First-principles data

| formula | space group | case | method | remark | result | observed |
|---|---|---|---|---|---|---|
| β-quartz SiO<sub>2</sub> | - | - | LDA | - | mean atomic volume 13.6 A^3/atom | volume 13.23 Å³/atom (diffraction) |
| AlGaInSb<sub>3</sub> | No. 156 | - | PET-OMat-S (machine-learned potential) | - | C44 20.50 GPa; Poisson's ratio (Hill) 0.274; empirically predicted hardness H<sub>V</sub> 3.381 GPa; polycrystalline longitudinal elastic wave velocity v<sub>l</sub> 3.811 km s⁻¹; transverse wave speed c<sub>T</sub> in a polycrystalline solid 2.127 km s⁻¹; elastic-constant Debye temperature T<sub>D</sub> 221.5 K | - |
| Sn₂TeSSe₂ | - | 2D sheet, -0.75% equibiaxial in-plane strain | PW91 | doubtful | workfunction 5.05 eV | - |
| Fe<sub>3</sub>PdCo<sub>3</sub> | No. 146 | - | PET-OMat-S (machine-learned potential) | - | mean atomic volume 12.0 A^3/atom | - |
| TiRuO4 | P-421m | -0.5% biaxial strain in the (100) plane | TPSS | - | DOS within ~0.4 eV of E<sub>F</sub> 0.496 states/eV per atom | - |
| ordered Sn<sub>0.5</sub>Ge<sub>0.3</sub>Si<sub>0.2</sub> | No. 8 | +1% biaxial strain in the (001) plane | GFN1-xTB (tight binding) | - | mean atomic volume 28.2 A^3/atom | - |
| Ag | No. 225 | - | LDA | - | DOS within ~0.2 eV of E<sub>F</sub> 0.256 states/eV per atom; ⟨v<sub>F</sub>⟩ 14.37 10⁵ m/s; polycrystalline shear modulus in the Voigt-Reuss-Hill approximation 37.95 GPa; Hill-averaged Young's modulus 104.3 GPa; C11 165.8 GPa; C12 125.5 GPa | shear modulus 30.3 GPa (293 K, isotropic aggregate), Young's modulus 76 GPa (fcc, 293 K), C11 122 GPa (cubic, 298 K), C12 93.4 GPa (A1, single crystal, 298 K, adiabatic) |
| TiPt<sub>4</sub>Si<sub>3</sub> | No. 6 | -0.8% biaxial strain in the (010) plane | GGA-PBEsol | - | a 5.701 Å; unit cell dimension b 3.721 Å; c 5.796 Å; calculated density 12.35 g/cm^3; mean nearest-neighbour distance 2.414 Å; shortest bond length from Pt to its first coordination sphere 2.360 Å | - |